DFT results

r²SCAN gives elpasolite F₆NaRb₂Sc a net moment of 0.0 μB per atom. r²SCAN predicts that CsAuF4 [Immm] has a shear modulus of 9 GPa and a Young's modulus of 24 GPa. r²SCAN gives Ni₂Si₂Zr [I4/mmm, no. 139] a mismatch between the filled Ni d states and palladium's of 0.31 eV. r2SCAN+U+rVV10 gives AsBr₅Mg₂Mn₂ [R3̄m, no. 166] a net moment of 0.0 μB per atom. r2SCAN+U predicts that CrFeH₂O₄ [P2₁, no. 4] has a largest atomic moment of 3.92 μB, a magnetisation of 0.00 T and a lead of parallel spins over the best other order of -99 meV per magnetic atom. r2SCAN+rVV10 predicts that AlB₄H₁₆Li [P4̄, no. 81] has a density of 0.90 g/cm³, an energy above competing phases of -5 meV/atom and a cohesive energy of 3.27 eV/atom. GGA-PBE predicts that CrP₂ [Cmc2₁, no. 36] (nonmagnetic calculation) has a shear modulus of 134 GPa and a Young's modulus of 316 GPa. r2SCAN+U predicts that CoF4 [P21/c] has a volume of 12 Å³ per atom. r²SCAN gives LaMn₂O₆Sr [R32, no. 155] a volume of 11 Å³ per atom. PBE0 predicts that CsF₆Sb [R3̄, no. 148] has an energy of formation of -2.7 eV per atom. r²SCAN gives Cl₅LiYb₂ [C2/c, no. 15] a volume of 22 Å³ per atom. r²SCAN predicts that BBr₁₀K₃Zr [R3m, no. 160] has a net moment of 0.0 μB per atom. r²SCAN gives CoGeLiNi [F4̄3m, no. 216] an energy of formation of -0.2 eV per atom. r2SCAN+U predicts that AgKO₆V₂ [C2, no. 5] has a volume of 16 Å³ per atom. r2SCAN+U+rVV10 predicts that Ba₃Br₂Fe₂O₅ [I2₁3, no. 199] has a density of 4.98 g/cm³. PBEsol+DMFT at 600 K, paramagnetic gives Cs3V2Cl9 [P-3m1] (double counting: following, kelvin: 600) a gap of the paramagnet by DMFT of 0.7 eV, a paramagnet's largest lasting local moment along one axis by DMFT of 2.0 μB and a largest instantaneous local moment along one axis by DMFT of 2.24 μB. r²SCAN predicts that CuFeSe₂ [R3m, no. 160] has a volume of 21 Å³ per atom. Experimentally, CuFeSe2 (P-42c) has a volume of 21.12 Å³/atom (diffraction). r²SCAN gives BiCaPd [Pnma, no. 62] a net moment of 0.0 μB per atom. r²SCAN gives O₁₂Os₂P₂Si [C2/c, no. 15] a volume of 14 Å³ per atom. r2SCAN+D4 gives ZrCl2 [C2/m] an energy of formation of -1.9 eV per atom. When ZrCl2 (phase not stated) is measured, the formation enthalpy is -120 kcal/mol, or -1.73 eV/atom (single crystal, 298.15 K). r²SCAN predicts that ScMgNiAl [C2/m] has a theoretical band gap of 0.0 eV. r²SCAN predicts that BLiO₄Si [P3₁21, no. 152] has a net moment of 0.0 μB per atom. r2SCAN+U+rVV10 predicts that Cl₆CuMnRb₂ [I4/mmm, no. 139] has a net moment of 0.4 μB per atom. r2SCAN+rVV10 gives Tl2HgSnSe4 [I-42m] a density of 7.76 g/cm³ and a cohesive energy of 2.90 eV/atom. Experiment gives Tl2HgSnSe4 (I-42m) a density of 7.7871 g/cm³ (tetragonal, X-ray density). DFT-LDA gives Mn₂O₆Rh [C2/m, no. 12] a volume of 10 Å³ per atom. r2SCAN+rVV10 predicts that BrO₂P [Pc, no. 7] has a volume of 19 Å³ per atom. r2SCAN, on the structure from HSE06, of the electrons alone, at long wavelengths gives YScS3 [Pnma] a refractive index in r2SCAN of 2.687 and a birefringence in r2SCAN of 0.081. GGA-PBE predicts that O₃Rb₄Zn [Cc, no. 9] has a volume of 25 Å³ per atom. HSE predicts that beta-Ge₃N₄ [P6₃/m, no. 176] has a theoretical band gap of 3.7 eV. r2SCAN+rVV10 gives Cl₆Gd₃N [P1̄, no. 2] (remark: the magnetic order is undecided) a net moment of 0.0 μB per atom. r2SCAN+rVV10 predicts that Ba2BiO3I [R-3] has an energy of formation of -2.2 eV per atom. r²SCAN gives Fe3Al2Si3 [P-1] a density of 5.31 g/cm³ and a cohesive energy of 4.69 eV/atom.